{"formula": "CrIr5", "case": "(10-10) film, about 12 Å thick ({11-20} on the underlying hexagonal axes), with Rh for the outermost Ir", "xc": "HSE12s", "calculated band gap [eV]": 0.0}
{"formula": "NiPtO3", "sg": "R-3", "case": "(11-20) surface, 10.3 Å film", "xc": "HSE06 hybrid DFT", "remark": "not the ground state", "calculated band gap [eV]": 0.9}
{"formula": "Sn3BiTe4", "sg": "R-3m", "case": "(10-10) surface, 4.0 Å film", "xc": "DFT (PBEsol)", "calculated band gap [eV]": 0.0}
{"formula": "TlHCl2", "sg": "P2_1/m", "xc": "DFT-LDA", "calculated band gap [eV]": 3.3}
{"formula": "IrSbS", "sg": "Pca2_1", "case": "(100)-oriented surface, 12.1 Å film", "xc": "r²SCAN+D3(BJ)", "calculated band gap [eV]": 0.3}
{"formula": "YbPdZn", "case": "film, in (001) orientation,, about 8 Å thick, with Y for the outermost Yb", "xc": "HSE06 hybrid DFT", "calculated band gap [eV]": 0.0}
{"formula": "AuCu2Sn4", "sg": "R-3m", "case": "(10-11) surface, 11.2 Å film", "xc": "HSE06 hybrid DFT", "calculated band gap [eV]": 0.0}
{"formula": "ruthenium triiodide (RuI3)", "sg": "P-31m", "case": "isolated sheet, 2 layers", "xc": "HSE06+D3(BJ)", "remark": "doubtful", "calculated band gap [eV]": 0.9}
{"formula": "CuAsO4", "sg": "I4_1md", "case": "(100)-oriented surface, 9.5 Å film", "xc": "r2SCAN meta-GGA", "remark": "doubtful: the gap is so narrow that the bands may be crossed or inverted", "calculated band gap [eV]": 0.1}
{"formula": "Ca2MgNi2", "sg": "Immm", "case": "(100)-oriented surface, 6.2 Å film", "xc": "HSE06 hybrid DFT", "calculated band gap [eV]": 0.0}
{"formula": "HgMgTe2", "sg": "R3m", "case": "(11-20)-oriented surface, 4.6 Å film", "xc": "WC", "calculated band gap [eV]": 2.2}
{"formula": "tetragonal CsAgCl2", "case": "(100)-oriented surface, 9.9 Å film", "xc": "HSEsol", "calculated band gap [eV]": 3.7, "expt.": "bulk CsAgCl2 (Cmcm): optical gap 4.17 eV (powder, UV-vis spectrum)"}
{"formula": "Y2RhSn", "sg": "P2_1/m", "case": "(100)-oriented surface, 17.4 Å film", "xc": "TASK", "calculated band gap [eV]": 0.0}
{"formula": "ZrRuFeSn", "sg": "F-43m", "case": "(110)-oriented surface, 8.9 Å film", "xc": "HSE06 hybrid DFT", "calculated band gap [eV]": 0.0}
{"formula": "UNi2Sn", "sg": "Fm-3m", "xc": "DFT (PBEsol)", "calculated band gap [eV]": 0.0}
{"formula": "ZrSnO4", "sg": "I4_1/a", "xc": "HSE12", "calculated band gap [eV]": 5.6}
{"formula": "Sn4Pb3GeSe2Te6", "sg": "Pm", "xc": "PBE0", "remark": "doubtful", "calculated band gap [eV]": 1.0}
{"formula": "InAl2N3", "sg": "Pmn2_1", "xc": "DFT-LDA", "calculated band gap [eV]": 1.5}
{"formula": "MoCr", "sg": "Pm-3m", "case": "(110) surface, 12.7 Å film", "xc": "HSE12s", "calculated band gap [eV]": 0.0}
{"formula": "Ta5Sb4", "sg": "I4/m", "case": "(001)-oriented surface, 3.5 Å film", "xc": "r2SCAN meta-GGA", "calculated band gap [eV]": 0.0}
{"formula": "gadolinium monophosphide (GdP)", "sg": "Fm-3m", "case": "(110)-oriented surface, 10.0 Å film", "xc": "HSE06 hybrid DFT", "calculated band gap [eV]": 0.0}
{"formula": "Fe4Ni3Pt", "sg": "I4/mmm", "xc": "PBEsol+DMFT", "calculated band gap [eV]": 0.0}
{"formula": "Ta4Ga2N", "sg": "Pbam", "case": "(100)-oriented surface, 3.6 Å film", "xc": "HSE12s", "calculated band gap [eV]": 0.0}
{"formula": "Ti5V3C2N2", "sg": "Cm", "case": "(010) surface, 3.4 Å film", "xc": "HSE06 hybrid DFT", "calculated band gap [eV]": 0.0}